Computed values

cooperite (PtS) / DFT-PBE / V/N 19.0 Å^3/atom [lab value: volume = 18.36 Å³/atom (diffraction)]